Calculated properties

Task: estimate the DFT (PBEsol) result for TiNb10 in C2/m (remark: without LO-TO splitting).
Answer: ω_max(Γ) 213 cm^-1

Q: What does Stillinger-Weber (force field) give for Cd5SSe2Te2 in Cm (remark: without LO-TO splitting)?
A: The ω_max(Γ) is 351 cm^-1.

Task: estimate the PET-OMat-S (machine-learned potential) result for Ba2Pd6CuP in R-3m (remark: without LO-TO splitting).
Answer: ω_max(Γ) 385 cm^-1

Task: estimate the r2SCAN meta-GGA result for TiAu3Zn3 in R-3 (remark: doubtful; without LO-TO splitting).
Answer: ω_max(Γ) 215 cm^-1

Q: What does PET-OMat-S (machine-learned potential) give for RhCu5 in C2/m (remark: without LO-TO splitting)?
A: The ω_max(Γ) is 246 cm^-1.

Task: estimate the PET-OMAD-S (machine-learned potential) result for LaCuGa in P-62m (remark: without LO-TO splitting).
Answer: ω_max(Γ) 226 cm^-1

Task: estimate the DFT (PBEsol) result for TiPdCuIn in F-43m (remark: without LO-TO splitting).
Answer: ω_max(Γ) 203 cm^-1

Task: estimate the Stillinger-Weber (force field) result for HgZn3S3Se in R3m (remark: without LO-TO splitting).
Answer: ω_max(Γ) 456 cm^-1

Q: What does DFT (PBEsol) give for FrRhF6 in R-3 (remark: without LO-TO splitting)?
A: The ω_max(Γ) is 631 cm^-1.

Q: What does DFT (PBEsol) give for Cd2Zn3Se2Te3 in Cm (remark: without LO-TO splitting)?
A: The ω_max(Γ) is 206 cm^-1.

Task: estimate the DFT (PBEsol) result for BaSr2CrF8 in P-1 (remark: without LO-TO splitting).
Answer: ω_max(Γ) 486 cm^-1

Task: estimate the PET-OMat-S (machine-learned potential) result for AuAg2In in P-3m1 (remark: without LO-TO splitting).
Answer: ω_max(Γ) 157 cm^-1

Task: estimate the DFT (PBEsol) result for CrNi5 in P4/mmm (remark: without LO-TO splitting).
Answer: ω_max(Γ) 306 cm^-1

Task: estimate the PET-OMat-S (machine-learned potential) result for iron thioindate in I-42m (remark: without LO-TO splitting).
Answer: ω_max(Γ) 312 cm^-1
In the lab, FeIn2S4 (alloy, Fd-3m) shows a highest zone-centre phonon of 370 cm⁻¹ (Raman scattering).

Task: estimate the DFT (PBEsol) result for Ba4SbBiO in I4mm (remark: without LO-TO splitting).
Answer: ω_max(Γ) 242 cm^-1

Task: estimate the MACE-MPA-0 (machine-learned potential) result for LaZr2Ga2 in I4/mmm (remark: without LO-TO splitting).
Answer: ω_max(Γ) 110 cm^-1

Q: What does DFT (PBEsol) give for YAuO2 in R-3m (remark: without LO-TO splitting)?
A: The ω_max(Γ) is 657 cm^-1.

Task: estimate the PET-OMat-S (machine-learned potential) result for Ta3W3Mo2 in Immm (remark: without LO-TO splitting).
Answer: ω_max(Γ) 239 cm^-1

Task: estimate the PET-MAD-S 1.6 (machine-learned potential) result for Y2RuF2 in I4/mmm (remark: without LO-TO splitting).
Answer: ω_max(Γ) 415 cm^-1

Task: estimate the PET-OMat-S (machine-learned potential) result for Sc5Co2 in C2/c (remark: without LO-TO splitting).
Answer: ω_max(Γ) 239 cm^-1

Task: estimate the PET-MAD-S 1.6 (machine-learned potential) result for ScNb2B6 in P6/mmm (remark: without LO-TO splitting).
Answer: ω_max(Γ) 764 cm^-1

Q: What does PET-OMAD-S (machine-learned potential) give for SrMg2Rh in Cmcm (remark: without LO-TO splitting)?
A: The ω_max(Γ) is 274 cm^-1.

Q: What does PET-OMat-S (machine-learned potential) give for Pb4SnSSe4 in I4/m (remark: without LO-TO splitting)?
A: The ω_max(Γ) is 166 cm^-1.

Q: What does DFT (PBEsol) give for Ta2V2C3 in C2/m (remark: without LO-TO splitting)?
A: The ω_max(Γ) is 741 cm^-1.